crystal; symmetry; system; theory; result; observed
B2 NiTi; Pm3̄m; -; CHGNet 0.3.0 (machine-learned potential); cell volume per atom 13.6 Å3/atom; NiTi (P21/m): volume = 13.64 Å³/atom (diffraction)
In3AlN4; Pm; +1% uniaxial strain along [100]; DFT (LDA); directionally averaged hole effective mass (harmonic mean) 0.158 m₀; -